Calculated properties

Within WC, hexagonal FH₂La [P6/mmm] (-3% uniaxial strain along [11-20], other dimensions held) is found to have an energy relative to the unstrained cell of 5.402 meV/atom and a uniaxial stress, positive in tension of -3.502 GPa.
Si2C3 [I-4m2] (+1.2% uniaxial strain along [001]) was studied in LAK, where its hole mass (harmonic mean over directions) equals 0.539 m_e, its energy relative to the unstrained cell equals 1.902 meV/atom and its uniaxial stress, positive in tension equals 5.611 GPa.
Within PBEsol, hexagonal Cl₃NiRb [P6₃/mmc] (-3% biaxial strain in the (0001) plane, other dimensions held) is found to have a largest spin moment on one atom of 1.404 μB, an energy relative to the unstrained cell of 8.246 meV/atom and a mean in-plane stress, positive in tension of -1.840 GPa. Experiment gives unstrained Cl3NiRb (P63/mmc) an ordered moment of 1.2 μB (for Ni, neutron diffraction).
orthorhombic BaCd₂S₃ [Cmmm] (at 1 GPa) was studied in PBEsol, where its density of states within about 0.2 eV of the Fermi level equals 0.116 states/eV per atom.